Computed values

Formula  Space group  System  Theory  Remark  Result  lab value
Hg₅S₂Se₂Te  No. 21  -  DFT-PBE  -  energy per atom referenced to the Imm2-ordered phase with 29% unlike pairs 0.103 meV atom⁻¹  -
ZrSnS₂Se₂  -  freestanding sheet, +1% uniaxial strain along a shortest lattice vector  LAK  doubtful  valence band maximum below the vacuum level 6.43 eV  -
ordered Mo₀.₅W₀.₅Te₂  No. 187  -  DFT-PBEsol  -  calculated minimum direct band gap 0.913 eV  -
TiGe₃C₄  No. 156  -  DFT-PBE  -  calculated band gap 1.05 eV  -
ordered In₀.₇₅Ga₀.₂₅Se  No. 121  on the lattice of In3GaTe4  PET-MAD-S 1.6 (machine-learned potential)  -  lowest zone-center optical phonon frequency (negative if imaginary) -43.12 cm⁻¹  -
La₅AlO₉  No. 156  -  HSE06@PBE  -  calculated minimum direct band gap 4.024 eV  -
Ga₄NAs₃  No. 65  -  DFT-PBEsol  -  mean density of states in a window of roughly ±0.2 eV centred on EF 0.448 states/eV per atom  -
MoSbBr  No. 187  at 3 GPa  PBE+D3(BJ)  -  ΔV/V0 -5.027 %  -
fluorite-type Al₂Cu  No. 225  -  MS2  -  atomic volume 15.7 Å3/atom  Al2Cu (I4/mcm): volume 14.96 Å³/atom (diffraction)
Ta2NbSbO10  Amm2  -  DFT (LDA)  -  calculated band gap 2.67 eV  -
CaLaAlO4  I4mm  on the lattice of SrLaAlO4  HSE06@PBE  -  calculated band gap 5.03 eV  -
HfZr₂TiO₈  No. 8  +0.75% uniaxial strain along [100]  DFT-PBE  -  longest O–neighbour distance in the first coordination sphere 2.256 Å; avg. transverse strain εT -0.267 %  -
Ba₃NiGe₅O₁₄  No. 150  -  PBE+U  -  cell parameter a 8.576 Å; c 5.359 Å  -
Na₂CoMnO₄  No. 119  -  DFT-PBEsol  -  net spin moment 0.51 μB/atom  -
Sb₂Te  No. 129  -  PBE+D3(BJ)  -  cell parameter a 3.716 Å; c 12.08 Å; mass density 7.386 g/cm³; average nearest-neighbor distance 3.067 Å  -
C  No. 227  -  DFT-PBEsol  -  atomic volume 5.6 Å3/atom  volume 5.67 Å³/atom (303 K, diffraction)
WSSe  -  freestanding sheet  DFT-HSE06  doubtful  EA 3.72 eV  -
CaFCl  No. 194  +2% biaxial strain in the (11-20) plane, other dimensions held  DFT-PBE  -  average nearest-neighbor distance 2.562 Å; minimum first-shell coordination distance d_min of Cl 3.110 Å; longest Cl–neighbour distance in the first coordination sphere 3.194 Å  -
CoCu  No. 156  +1% biaxial strain in the (0001) plane  PET-OMat-S (machine-learned potential)  -  strain energy 2.406 meV atom⁻¹; half-trace of the in-plane stress tensor (compression negative) 3.304 GPa  -
SrTiO₃  No. 38  -  DFT-PBE  -  mass density 4.941 g/cm³; average nearest-neighbor distance 2.062 Å; cell parameter a 3.930 Å; b-axis lattice constant 5.592 Å; c 5.612 Å; min. NN distance for Ti 1.885 Å  SrTiO3 (Pm-3m): density 5.1 g/cm³
Ru  Fm-3m  -  DFT-PBEsol  -  mass density 12.55 g/cm³; average nearest-neighbor distance 2.664 Å; cell parameter a 3.768 Å; average nearest-neighbor distance at the 12-coordinate Ru site 2.664 Å  Ru (hcp, P63/mmc): density 12.1 g/cm³
LaAl₂ScO₆  No. 156  -  DFT-PBE  -  mass density 4.801 g/cm³; average nearest-neighbor distance 2.104 Å; cell parameter a 3.389 Å; c 11.61 Å; Al-site bond distance averaged over the first neighbor shell 2.079 Å  -
Ti₄S₄Te₃Se  -  freestanding sheet, +4.8% biaxial strain in its plane  DFT (LDA)  -  work function φ 5.10 eV  -
ordered Hf₀.₅Zr₀.₅O₂  No. 51  -  PBE+U  -  atomic volume 21.3 Å3/atom  -